Computed values

PBEsol run on Ba2Mg14Al3 [R-3m] finished: volume = 24.3 Å³/atom
r2SCAN+D4 run on CuSi2O5 [Cmc21] finished: volume = 13.1 Å³/atom
PBE run on Ba3HfS5 [I4/mcm] finished: volume = 29.2 Å³/atom
r2SCAN+U run on K2TiF6 [P-3m1] finished: volume = 14.4 Å³/atom; vs observed: volume = 14.63 Å³/atom (diffraction)
r2SCAN run on Na2Mo3S13 [Cm] finished: volume = 25.4 Å³/atom
r2SCAN run on TiMnCo3SnSb [R3m] finished: volume = 14.8 Å³/atom
r2SCAN run on LaMgNi4H7 [F-43m] finished: volume = 8.7 Å³/atom
PBE run on PrPt [Pnma] finished: volume = 25.0 Å³/atom
r2SCAN run on Sr2VWO6 [I4/m] finished: volume = 12.3 Å³/atom
LDA run on Pt6Ga2Al7 [R-3] finished: volume = 15.6 Å³/atom
r2SCAN+D4 run on (HPOF2)(PF3) [P21/m] finished: volume = 14.8 Å³/atom
r2SCAN+rVV10 run on Ca2Y2Sb2O [I4/mmm] finished: volume = 24.0 Å³/atom